DFT results

In experiments on SnP2O7 (Pa-3), the volume is 14.04 Å³/atom (diffraction). We ran HSE on SnP2O7 (space group P63/m) and found that its volume is 14 Å³/atom.
We ran r²SCAN on cubic AlZn<sub>2</sub>Zr<sub>3</sub>N (space group Fd-3m) and found that its volume is 16 Å³/atom.
We ran r²SCAN on cubic HgAg<sub>3</sub> (space group Pm-3m) and found that its volume is 18 Å³/atom.
Measurements on FeNaCs2F6 (Fm-3m) find a volume of 16.68 Å³/atom (diffraction). When cubic FeNaCs<sub>2</sub>F<sub>6</sub> (space group Fm-3m) is calculated with r²SCAN, the volume is 17 Å³/atom.
When rhombohedral GaZnLa<sub>2</sub>SiAsO<sub>2</sub> (space group R3m) is calculated with r²SCAN, the volume is 20 Å³/atom.
As measured, NiP2 (C2/c) has a volume of 14.50 Å³/atom (diffraction). When orthorhombic NiP<sub>2</sub> (space group Pbca) is calculated with r²SCAN, the volume is 14 Å³/atom.
When trigonal Pb<sub>2</sub>CaTeO<sub>6</sub> (space group P-3) is calculated with r²SCAN, the volume is 19 Å³/atom.
When orthorhombic VTl<sub>2</sub>O<sub>3</sub> (space group Pnma) is calculated with r2SCAN+U, the volume is 19 Å³/atom.
When V6W3Zn (space group P4/mmm) is calculated with r²SCAN, the volume is 14 Å³/atom.
When WMo3Te8 (space group R3m) is calculated with r2SCAN+rVV10, the volume is 26 Å³/atom.
Experiment gives Ir3Ta (Pm-3m) a volume of 14.70 Å³/atom (diffraction). We ran r²SCAN on L12 Ir<sub>3</sub>Ta (space group Pm-3m) and found that its volume is 15 Å³/atom.
Experiment gives VO5S (P4/n) a volume of 11.48 Å³/atom (diffraction). We ran r2SCAN+U on α-VO<sub>5</sub>S and found that its volume is 11 Å³/atom.
We ran r²SCAN on Y3AlGeSi4 (space group I41md) and found that its volume is 20 Å³/atom.
We ran r2SCAN+rVV10 on orthorhombic Bi<sub>5</sub>Y<sub>6</sub>Te<sub>7</sub> (space group Pmm2) and found that its volume is 29 Å³/atom.
When rhombohedral Cu<sub>3</sub>Pd<sub>3</sub>Ba<sub>4</sub> (space group R3m) is calculated with r2SCAN+rVV10, the volume is 29 Å³/atom.
When trigonal Zn<sub>5</sub>Cu<sub>5</sub>Li<sub>2</sub> (space group P3m1) is calculated with r²SCAN, the volume is 12 Å³/atom.